Crystal  Symmetry  Theory  Remark  Result  experimental value
orthorhombic CsTmZnTe3  Cmcm  DFT-PBE  -  length of lattice vector a 4.403 Å; lattice constant b 17.338 Å; lattice constant c 11.635 Å  a = 4.347, b = 16.712, c = 11.516 Å (153 K, diffraction, on the paper's own axes)
vacancy-ordered double perovskite Cs2SnBr6  Fm-3m  HSE06+D3  -  length of lattice vector a 10.740 Å  a = 10.77 Å (powder, diffraction)
trigonal EuZn2P2  P-3m1  optB86b-vdW  -  length of lattice vector a 4.056 Å; lattice constant c 6.792 Å  a = 4.085, c = 7.002 Å (trigonal anti-La2O3 (CaAl2Si2) type, single crystal, 213 K, single-crystal X-ray diffraction)
tetragonal LaOBr  P4/nmm  BEEF-vdW  -  length of lattice vector a 4.116 Å; lattice constant c 8.687 Å  a = 4.145, c = 7.359 Å (PbFCl type)
inyoite (CaB3O3(OH)5·4H2O)  -  AM05  it relaxed far from the starting structure  length of lattice vector a 8.215 Å; lattice constant b 11.559 Å; lattice constant c 10.970 Å; unit cell parameter beta 113.45 deg  -
columbite-type MgNb2O6  -  PBE+D3  -  length of lattice vector a 14.228 Å; lattice constant b 5.733 Å; lattice constant c 5.035 Å  a = 14.188, b = 5.7, c = 5.033 Å (diffraction, on the paper's own axes)
Li(H2SeO3)(HSeO3)  Pc  PBE0  -  length of lattice vector a 5.486 Å; lattice constant b 8.443 Å; lattice constant c 7.113 Å; unit cell parameter beta 123.04 deg  -
full-Heusler Rh2MnSn  -  PBE0  -  length of lattice vector a 6.259 Å  a = 6.252 Å (diffraction)
chalcopyrite CdGeAs2  -  hybrid DFT (HSE06)  -  length of lattice vector a 6.017 Å; lattice constant c 11.233 Å  a = 5.943, c = 11.217 Å (tetragonal)
tetragonal Tl4CdI6  P4/mnc  BLYP  it relaxed far from the starting structure  length of lattice vector a 10.190 Å; lattice constant c 10.407 Å  a = 9.232, c = 9.601 Å (293 K, diffraction)
bytízite (Cu3SbSe3)  -  OFR2  -  length of lattice vector a 7.956 Å; lattice constant b 10.527 Å; lattice constant c 6.726 Å  a = 7.981, b = 10.604, c = 6.834 Å (powder, X-ray diffraction, on the paper's own axes)
Heusler Ni2TiGa  Fm-3m  PBE0  -  length of lattice vector a 5.832 Å  a = 5.88 Å (diffraction)
Co2MnSn  Fm-3m  rev-vdW-DF2  -  length of lattice vector a 5.947 Å  a = 6 Å (L2_1 full Heusler)
rhombohedral CsGeCl3  R3m  vdW-DF3-opt2  -  length of lattice vector a 7.535 Å; lattice constant c 9.310 Å  -
plattnerite (PbO2)  -  r2SCAN+D4  -  length of lattice vector a 4.969 Å; lattice constant c 3.403 Å  a = 4.94, c = 3.36 Å (rutile type)
LaTe3  Cmcm  vdW-DF-cx  -  length of lattice vector a 4.390 Å; lattice constant b 26.057 Å; lattice constant c 4.386 Å  a = 4.405, c = 4.42 Å (on the paper's own axes)
monoclinic K2WO4  C2/m  AM05  -  length of lattice vector a 12.468 Å; lattice constant b 6.209 Å; lattice constant c 7.620 Å; unit cell parameter beta 116.23 deg  a = 12.39, b = 6.105, c = 7.56 Å (crystal structure determination, on the paper's own axes)
rutile-type IrO2  -  revPBE  -  length of lattice vector a 4.556 Å; lattice constant c 3.189 Å  a = 4.49, c = 3.14 Å (rutile)
orthorhombic CsCuZrS3  Cmcm  DFT (r2SCAN)  -  length of lattice vector a 3.786 Å; lattice constant b 15.514 Å; lattice constant c 9.860 Å  a = 3.781 Å (single crystal, 293 K, single-crystal X-ray diffraction, on the paper's own axes)
monoclinic TlAsS2  P2_1/c  vdW-DF-cx  -  length of lattice vector a 6.043 Å; lattice constant b 11.287 Å; lattice constant c 12.150 Å; unit cell parameter beta 104.46 deg  -
tetragonal Ta5Ge3  I4/mcm  RPBE  -  length of lattice vector a 6.700 Å; lattice constant c 12.174 Å  a = 6.6, c = 12.01 Å (α, tetragonal)
ZrSiO4  I41/amd  PBE0  -  length of lattice vector a 6.613 Å; lattice constant c 5.970 Å  a = 6.607, c = 5.982 Å (zircon)
1T-TiSe2  -  BEEF-vdW  -  length of lattice vector a 3.569 Å; lattice constant c 6.552 Å  a = 3.54 Å
antifluorite Na2Se  Fm-3m  vdW-DF3-opt2  -  length of lattice vector a 6.778 Å  a = 6.81 Å (fluorite, X-ray diffraction)
cubic HgF2  -  PBE0  -  length of lattice vector a 5.561 Å  a = 5.551 Å (fluorite or antifluorite)
C14 TiCr2  -  DFT (r2SCAN)  -  length of lattice vector a 4.853 Å; lattice constant c 7.801 Å  a = 4.9 Å (hP12)
monoclinic InSb2S4Cl  C2/m  BLYP  it relaxed far from the starting structure  length of lattice vector a 22.641 Å; lattice constant b 3.979 Å; lattice constant c 14.102 Å; unit cell parameter beta 125.81 deg  a = 19.877, b = 3.852, c = 11.484 Å (293 K, X-ray diffraction, on the paper's own axes)
spodumene (LiAlSi2O6)  -  AM05  -  length of lattice vector a 9.568 Å; lattice constant b 8.419 Å; lattice constant c 5.242 Å; unit cell parameter beta 110.58 deg  a = 5.22, b = 8.395, c = 9.099 Å (monoclinic pyroxene (alpha-spodumene), single crystal, 294 K, I2/a setting, single-crystal X-ray diffraction, on the paper's own axes)
hexagonal VSi2  -  vdW-DF3-opt2  -  length of lattice vector a 4.554 Å; lattice constant c 6.351 Å  a = 4.572, c = 6.373 Å (C40)
YNiAl2  Cmcm  DFT (r2SCAN)  -  length of lattice vector a 4.031 Å; lattice constant b 10.296 Å; lattice constant c 6.835 Å  -
cubic RuO2  Pa-3  DFT (r2SCAN)  -  length of lattice vector a 4.848 Å  a = 4.859 Å (time-of-flight neutron powder diffraction)
orthorhombic Ba3Er2P4S16  Pbcn  HSE06+D3  -  length of lattice vector a 18.796 Å; lattice constant b 10.096 Å; lattice constant c 12.404 Å  a = 19.078, b = 10.241, c = 12.568 Å (293 K, diffraction, on the paper's own axes)